| Formula | Symmetry | System | measured | Functional | Remark | Result |
|---|---|---|---|---|---|---|
| C | Fd-3m | at 1.5 GPa | C (Fd-3m) at ambient pressure: volume = 5.67 Å³/atom (diffraction) | PBE | - | volume 6 Å³ per atom |
| TiMoAlC | P-3m1 | at 4 GPa | - | PBEsol | - | volume 13 Å³ per atom |
| HfTiV2O8 | Imm2 | +0.8% biaxial strain in the (001) plane | - | HSE06 | - | magnetic moment 0.2 μB per atom |
| GaSb | - | - | band gap = 0.72 eV (zinc blende, 300 K, optical absorption) | PBE | doubtful: the gap is so narrow that the bands may be crossed or inverted | calculated smallest direct gap 0.061 eV |
| Co2Pt3Si10 | I4/mmm | -1.2% biaxial strain in the (001) plane | - | r2SCAN | - | lattice constant a 3.814 Å; lattice constant c 29.51 Å; density 7.613 g/cm³; mean distance to the nearest neighbour 2.366 Å; shortest distance from Si to its first shell of neighbours 2.303 Å; longest distance from Si to its first shell of neighbours 2.697 Å |
| LiAlO2 | R3m | - | LiAlO2 (phase not stated): refractive index = 1.6038 (at 589 nm, least principal value) | PBE | - | lowest optical phonon at the zone centre (negative if imaginary) 150.7 cm⁻¹; mean electronic relative permittivity 2.985; long-wavelength refractive index (mean over directions) 1.728; birefringence (extraordinary less ordinary index) -0.064 |
| Ti | P6/mmm | +1.6% biaxial strain in the (11-20) plane, other dimensions held | - | PBE | - | density of states within about 0.2 eV of the Fermi level 1.028 states/eV per atom; energy relative to the unstrained cell 7.455 meV/atom; mean in-plane stress, positive in tension 4.127 GPa |
| Li2MgSb | P4/mmm | - | - | PBE+D3(BJ) | - | volume 18 Å³ per atom |
| Be3CS | P3m1 | -3.6% biaxial strain in the (0001) plane, other dimensions held | - | PBE+D3(BJ) | doubtful | longest distance from Be to its first shell of neighbours 2.362 Å |
| Sc2GeSiO7 | Cm | - | - | PBEsol | - | formation energy -3.0 eV per atom |
| WTiS3Se | P3m1 | - | - | rev-vdW-DF2 | - | volume 19 Å³ per atom |
| γ-TiCu | P4/nmm | +1% biaxial strain in the (100) plane, other dimensions held | - | PET-OMat-S (machine-learned potential) | - | energy relative to the unstrained cell 2.418 meV/atom; mean in-plane stress, positive in tension 2.591 GPa |